Calculated properties

monoclinic Nb₂Se₃SBr₄ (space group Cm) was studied in rev-vdW-DF2 (remark: doubtful), where its average electron effective mass equals 1.38 m_0.

Within revTPSS, a two-dimensional (2D) nanosheet of monoclinic Zr₂SSe₃ (space group Cm) (3 layers thick) is found to have a hole effective mass mh* harmonically averaged over directions of 0.201 m_0.

Within GGA-PBEsol, cubic MgZnAl₄O₈ (space group F4̄3m) is found to have a c44 of 140.8 GPa.

Within PET-OMat-S (machine-learned potential), monoclinic Ga₃Al₂BAsSb₅ (space group Cm) is found to have a bulk modulus B0 of 52 GPa.

A neutral H interstitial (Hᵢ) in tetragonal NaH (space group I4/mmm) ((001)-oriented, in-plane biaxial strain of +0.5%, supercell size 32 atoms) was studied in r²SCAN+rVV10, where its computed largest spacing between adjacent energy levels near the Fermi level equals 2.247 eV and its computed energy gap between occupied and unoccupied states equals 1.011 eV.

Within MACE-MPA-0 (machine-learned potential), wurtzite BN is found to have a cell volume per atom of 6 Å3/atom. In the lab, BN (F-43m) shows a volume of 5.91 Å³/atom (diffraction).

monoclinic W₂S₃Se (space group Pm) was studied in rev-vdW-DF2, where its average interlayer distance d equals 6.303 Å.

Within HSE06@PBE, the (0001) face of α-Ga₂O₃ (slab thickness = 13.4 Å) is found to have a computed Eg of 4.5 eV. Experimentally, bulk Ga2O3 (α, corundum, R-3c) has a band gap of 5.1 eV.

Within optB88-vdW, the neutral S vacancy (V_{S}) in trigonal HfTiSSe₃ (space group P3m1) (relative to the pure elements, supercell of 24 atoms) (remark: doubtful: it includes the strain energy of another functional's geometry) is found to have an E_form of 4.3 eV.

rhombohedral In₂AlGaO₆ (space group R3) was studied in GGA-PBE (remark: doubtful: it includes the strain energy of another functional's geometry), where its formation enthalpy equals -1.9 eV per atom.

Within vdW-DF, a sheet of Pd3P2S8 (space group P-3m1) (1 layer) is found to have a computed direct band gap of 1.858 eV.

Within GGA-PBE, tetragonal Ta₃GeO₈ (space group I4̄2m) is found to have a computed Eg of 0.0 eV.

Within GGA-PBEsol, the (100) face of tetragonal In₂GaAs₃ (space group I4̄m2) (slab thickness = 8.4 Å) is found to have a mean nearest-neighbour (NN) spacing of 2.539 Å, a z_max − z_min of the slab's atomic positions of 6.925 Å and a minimum distance between any two atoms of 2.435 Å.

Within r²SCAN, a neutral In-on-Ga antisite in CuPt-ordered InGaAs2 (space group R3m) (28-atom cell) is found to have a computed largest spacing between adjacent energy levels near the Fermi level of 0.214 eV and a computed energy gap between occupied and unoccupied states of 0.214 eV. In experiments on Ga0.5In0.5As (alloy, F-43m), the band gap is 0.72 eV (polycrystal, 300 K, direct, n = 5e16 to 2.5e18 cm-3, photoconductivity).

Within PET-MAD-S 1.6 (machine-learned potential), a neutral Pt vacancy (12-fold site) in Pt10AuAlP2 (space group Pmmm) (28-atom cell, from the pure elements) is found to have an E_form of 1.1 eV.

Within GGA-PBE, a neutral interstitial F atom (Fᵢ) in triclinic Ba₄Cu₂O₃S₃ (space group P1) (36-atom supercell) is found to have a largest displacement of a host atom of 0.344 Å.

Within r²SCAN, a two-dimensional (2D) nanosheet of SnGeSe₂ (remark: doubtful) is found to have a valence band maximum below the vacuum level of 4.2 eV.

Within GGA-PBEsol, triclinic TiV₂MoO₈ (space group P1̄) is found to have a density ρ of 5.077 g/cc, a mean nearest-neighbour (NN) spacing of 1.935 Å, an a of 4.627 Å, a unit-cell edge length b of 5.435 Å, a c-axis lattice parameter of 5.435 Å and a mean bond length at the V site for 6-fold coordination of 1.939 Å.

Fe substituting for Cr in CrBO3 (space group R-3c) (1 in 8) was studied in r²SCAN (remark: doubtful), where its computed largest spacing between adjacent energy levels near the Fermi level equals 1.566 eV.

Si was studied in revPBE, where its polycrystalline longitudinal elastic wave velocity vl equals 8.663 km/s, its polycrystalline transverse sound velocity equals 5.253 km/s and its elastic-constant Debye temperature TD equals 628.6 K. Experiment gives it a longitudinal speed of sound of 8.47 km/s, a transverse speed of sound of 5.34 km/s and a Debye temperature of 645 K (single crystal, 280 K).

A two-dimensional (2D) nanosheet of rhombohedral Sb₂Se₃ (space group R3̄m) (3 layers thick) was studied in PBE+D4, where its cleavage energy Ecl equals 0.4 J/m².

A neutral interstitial F atom (Fᵢ) in orthorhombic perovskite BaTiO₃ (30-atom supercell) was studied in GGA-PBE, where its largest displacement of a host atom equals 1.396 Å.

Within GGA-PBE, the (101̄0) face of trigonal ZrTa₂C₃ (space group P3̄m1) (slab thickness = 11.0 Å) is found to have an electronic density of states near the Fermi level (within about 0.2 eV) of 0.282 states/eV per atom.

Within LDA (VWN), the (001) face of tetragonal MnFeO₂ (space group I4₁/amd) (slab thickness = 8.9 Å) is found to have an electronic density of states near the Fermi level (within about 0.2 eV) of 0.682 states/eV per atom, a spin polarisation of the electronic states near the Fermi level of -41.72 % and a highest spin moment of any atom of 4.116 Bohr magnetons.